First-principles data

Co<sub>10</sub>GaB<sub>3</sub> in Fm-3m, No. 225 by r2SCAN → largest local moment 1.74 Bohr magnetons, net magnetization 1.06 T, absolute value of the spin polarization at E<sub>F</sub> 68 %, energy advantage of parallel spin alignment over the best alternative arrangement 62 meV per magnetic atom
UN (uranium nitride) in R-3m, No. 166 by r2SCAN → largest local moment 1.55 Bohr magnetons, net magnetization 0.00 T, absolute value of the spin polarization at E<sub>F</sub> 0.00 %, energy advantage of parallel spin alignment over the best alternative arrangement -16 meV per magnetic atom [lab value: UN (NaCl type): ordered moment 0.75 μB (for U)]
LiV<sub>3</sub>Cu<sub>3</sub> in Cmmm, No. 65 by r2SCAN → largest local moment 1.42 Bohr magnetons, net magnetization 0.00 T, absolute value of the spin polarization at E<sub>F</sub> 0.00 %, energy advantage of parallel spin alignment over the best alternative arrangement -54 meV per magnetic atom
MgFeIr in P4/nmm, No. 129 by r2SCAN (remark: the magnetic order is undecided) → largest local moment 3.13 Bohr magnetons, net magnetization 0.89 T, absolute value of the spin polarization at E<sub>F</sub> 4 %, energy advantage of parallel spin alignment over the best alternative arrangement 4 meV per magnetic atom
hexagonal barium cobaltite by r²SCAN+U (remark: the magnetic order is undecided) → largest local moment 0.97 Bohr magnetons, net magnetization 0.18 T, energy advantage of parallel spin alignment over the best alternative arrangement 0.0 meV per magnetic atom [lab value: ordered moment 0.53 μB (for Co, by neutron diffraction, on a powder)]
NaRh2O4 in Pmmn by r2SCAN → largest local moment 0.21 Bohr magnetons, net magnetization 0.00 T, absolute value of the spin polarization at E<sub>F</sub> 0.00 %, energy advantage of parallel spin alignment over the best alternative arrangement -8 meV per magnetic atom
CrFeCo<sub>2</sub> in Ama2, No. 40 by r2SCAN → largest local moment 2.88 Bohr magnetons, net magnetization 0.55 T, absolute value of the spin polarization at E<sub>F</sub> 50 %
MnB4 in Pnnm by r2SCAN → largest local moment 0.74 Bohr magnetons, net magnetization 0.00 T, absolute value of the spin polarization at E<sub>F</sub> 0.00 %, energy advantage of parallel spin alignment over the best alternative arrangement -15 meV per magnetic atom
Ni<sub>6</sub>V<sub>2</sub>O<sub>9</sub> in C2/m, No. 12 by HSE06 → largest local moment 1.69 Bohr magnetons, net magnetization 0.00 T, energy advantage of parallel spin alignment over the best alternative arrangement -62 meV per magnetic atom
Ni<sub>6</sub>CuGe in Fm-3m, No. 225 by r2SCAN → largest local moment 0.46 Bohr magnetons, net magnetization 0.34 T, absolute value of the spin polarization at E<sub>F</sub> 47 %, energy advantage of parallel spin alignment over the best alternative arrangement 33 meV per magnetic atom
Ca<sub>2</sub>Co<sub>3</sub>O<sub>8</sub> in P-1, No. 2 by r²SCAN+U (remark: the magnetic order is undecided) → largest local moment 0.91 Bohr magnetons, net magnetization 0.08 T, energy advantage of parallel spin alignment over the best alternative arrangement -4 meV per magnetic atom
WMo<sub>2</sub>O<sub>6</sub> in P4<sub>2</sub>/mnm, No. 136 by r²SCAN+U+rVV10 → largest local moment 1.66 Bohr magnetons, net magnetization 0.00 T, energy advantage of parallel spin alignment over the best alternative arrangement -67 meV per magnetic atom
MnHfW<sub>3</sub>O<sub>12</sub> in R-3, No. 148 by HSE06 → largest local moment 4.26 Bohr magnetons, net magnetization 0.00 T, energy advantage of parallel spin alignment over the best alternative arrangement -1 meV per magnetic atom
FeNi<sub>4</sub>Cd in F-43m, No. 216 by r2SCAN → largest local moment 3.37 Bohr magnetons, net magnetization 0.82 T, absolute value of the spin polarization at E<sub>F</sub> 57 %, energy advantage of parallel spin alignment over the best alternative arrangement 42 meV per magnetic atom
CuAsO<sub>4</sub> in Cmmm, No. 65 by r²SCAN+U+rVV10 → largest local moment 1.04 Bohr magnetons, net magnetization 0.00 T, energy advantage of parallel spin alignment over the best alternative arrangement -83.3 meV per magnetic atom
CuMnO<sub>2</sub> in C2/m, No. 12 by r²SCAN+U → largest local moment 3.38 Bohr magnetons, net magnetization 0.00 T, energy advantage of parallel spin alignment over the best alternative arrangement -26 meV per magnetic atom [lab value: ordered moment 3.03 μB (for Mn, roughly, at 4 K, by neutron diffraction, on a powder)]
Li2GdScNb20O32 in P1 by r2SCAN (remark: the magnetic order is undecided) → largest local moment 6.84 Bohr magnetons
layered Li<sub>2</sub>MnO<sub>3</sub> in C2/m, No. 12 by r²SCAN+U (remark: the magnetic order is undecided) → largest local moment 2.61 Bohr magnetons, net magnetization 0.00 T, energy advantage of parallel spin alignment over the best alternative arrangement 0.0 meV per magnetic atom [lab value: ordered moment 2.345 μB (for Mn, 6 K, neutron powder diffraction)]
TiNbO<sub>4</sub> in P2<sub>1</sub>, No. 4 by r2SCAN → largest local moment 0.34 Bohr magnetons, net magnetization 0.19 T, absolute value of the spin polarization at E<sub>F</sub> 100 %, energy advantage of parallel spin alignment over the best alternative arrangement 8 meV per magnetic atom
EuZrSi2O7 in C2 by r2SCAN (remark: the magnetic order is undecided) → largest local moment 6.62 Bohr magnetons, net magnetization 0.58 T, energy advantage of parallel spin alignment over the best alternative arrangement 1 meV per magnetic atom
Y<sub>3</sub>Ni<sub>2</sub> in C2/m, No. 12 by r2SCAN → largest local moment 0.07 Bohr magnetons, net magnetization 0.04 T, absolute value of the spin polarization at E<sub>F</sub> 19 %, energy advantage of parallel spin alignment over the best alternative arrangement 11 meV per magnetic atom
Lu<sub>6</sub>V<sub>5</sub>SiO<sub>24</sub> in I-4m2, No. 119 by r²SCAN+U (remark: the magnetic order is undecided) → largest local moment 0.17 Bohr magnetons, net magnetization 0.03 T, energy advantage of parallel spin alignment over the best alternative arrangement 0.0 meV per magnetic atom
LiFeIr2 in Fm-3m by r2SCAN → largest local moment 3.20 Bohr magnetons, net magnetization 0.00 T, absolute value of the spin polarization at E<sub>F</sub> 0.00 %, energy advantage of parallel spin alignment over the best alternative arrangement -105 meV per magnetic atom
LiB6N4 in P-3m1 by r2SCAN (remark: the magnetic order is undecided) → largest local moment 0.06 Bohr magnetons, net magnetization 0.04 T, absolute value of the spin polarization at E<sub>F</sub> 6 %